{"formula": "tetragonal RbNbO3", "sg": "P4mm, #99", "xc": "DFT-r2SCAN", "mean atomic volume [Å^3/atom]": 16.2, "measured": "RbNbO3 (P-1): volume = 17.27 Å³/atom (diffraction)"}
{"formula": "orthorhombic Li10AuN3", "sg": "Pmmm, #47", "xc": "r2SCAN+rVV10", "mean atomic volume [Å^3/atom]": 12.3}